Calculated properties

m-ZrO2, (010) facet, slab thickness = 7.8 Å; DFT-LDA; electron affinity (EA) 1.78 eV; vs observed: ZrO2 (phase not stated): electron affinity = 2.07 eV
GeSiO4 [P-421m], (001) surface, 16.7 Å film; GGA-PBE; electron affinity (EA) 5.33 eV
ordered In0.8Ga0.2As0.8Sb0.2 [R3m], (11-20) facet, slab thickness = 8.6 Å; GGA-PBE; electron affinity (EA) 3.93 eV
ordered Cd0.5Zn0.5Se [P3m1], (11-20) facet, slab thickness = 8.2 Å; GGA-PBEsol; electron affinity (EA) 4.07 eV
In2GaP3 [Imm2], (010) facet, slab thickness = 6.1 Å; DFT-LDA; electron affinity (EA) 4.74 eV
WMoS4 [Pmma], sheet, 1 layer; TPSS; electron affinity (EA) 4.08 eV
rhombohedral MoS2, nanosheet, 1-layer; GGA-PBEsol; electron affinity (EA) 4.32 eV; vs observed: MoS2 (P63/mmc): electron affinity = 4 eV
wurtzite MgTe, (11-20) facet, slab thickness = 11.4 Å; GGA-PBEsol; electron affinity (EA) 3.27 eV
Al5GaTe3Se3, nanosheet; DFT-LDA (remark: doubtful); electron affinity (EA) 3.83 eV
GaAlInP3 [P3m1], (11-20) facet, slab thickness = 7.9 Å; GGA-PBE; electron affinity (EA) 4.10 eV
ordered MoTe0.5S1.5, nanosheet; SCAN; electron affinity (EA) 4.00 eV
RbBr, (001) surface slab, thickness ~10 Å, Cs replacing the outermost Rb atoms; HSE; electron affinity (EA) 0.99 eV
ordered Hf0.75Zr0.25Se2 [P-3m1], nanosheet, 2-layer; DFT-LDA; electron affinity (EA) 5.39 eV
AlN [F-43m], (110) facet, slab thickness = 6.2 Å; PBE+D3(BJ); electron affinity (EA) 3.15 eV; vs observed: AlN (P63mc): electron affinity = 1.9 eV
GaBSb2 [P3m1], (11-20) facet, slab thickness = 4.0 Å; GGA-PBEsol; electron affinity (EA) 4.24 eV
zinc-blende ZnS [F-43m], (110) surface, 9.6 Å film; revPBE+D3; electron affinity (EA) 3.56 eV; vs observed: electron affinity = 3.8 eV ((110) face, photoemission ionisation energy minus band gap)
ordered SnS0.5Se0.5 [P21/m], nanosheet, 1-layer; rev-vdW-DF2; electron affinity (EA) 3.58 eV
LiSbSe2, nanosheet; GGA-PBE; electron affinity (EA) 4.33 eV
AlBN2, (11-20) film, about 7 Å thick; HSE06@PBE; electron affinity (EA) 2.17 eV
Cd2HgS2Se [P3m1], (11-20) facet, slab thickness = 6.4 Å; HSE06@PBE; electron affinity (EA) 4.23 eV
Ge2Si [P3m1], (11-20) facet, H-terminated 7.9 Å slab; HSE06@PBE; electron affinity (EA) 3.07 eV
HfZrS2Se2 [C2/m], sheet, 1 layer; HSE06@PBE; electron affinity (EA) 4.89 eV
PbZnS2 [R3m], (11-20) facet, slab thickness = 3.9 Å; r²SCAN; electron affinity (EA) 3.15 eV
HfMoN2O2 [C2/m], (001) facet, slab thickness = 13.0 Å; r²SCAN; electron affinity (EA) 5.83 eV
ordered Bi2Se0.5Te2.5 [Pm], nanosheet, 1-layer; PBE+D3(BJ) (remark: doubtful); electron affinity (EA) 4.52 eV
SrTaNO2 [Pmc21], (010) surface, 17.2 Å film; GGA-PBEsol; electron affinity (EA) 3.98 eV
In4NAs3 [R3m], (11-20) facet, slab thickness = 8.1 Å; DFT-LDA; electron affinity (EA) 4.64 eV
Ga3PAsSb [P3m1], (11-20) surface, 6.1 Å film; GGA-PBEsol; electron affinity (EA) 4.84 eV
rutile TiO2, (110) facet, slab thickness = 6.4 Å; GGA-PBE; electron affinity (EA) 5.14 eV; vs observed: TiO2 (rutile, P42/mnm): electron affinity = 3.9 eV (approximate)
SrTe2 [Pa-3], (001) surface, 15.9 Å film; GGA-PBE; electron affinity (EA) 3.49 eV
demicheleite-(I) (BiSI) [Pnma], (010) facet, slab thickness = 6.3 Å; r²SCAN; electron affinity (EA) 4.02 eV; vs observed: BiSI (Pnma): electron affinity = 4.3 eV (film, nanostructure, UPS ionisation energy minus optical gap)
Zn2PI [R3m], (11-20) facet, slab thickness = 4.0 Å; revPBE; electron affinity (EA) 2.92 eV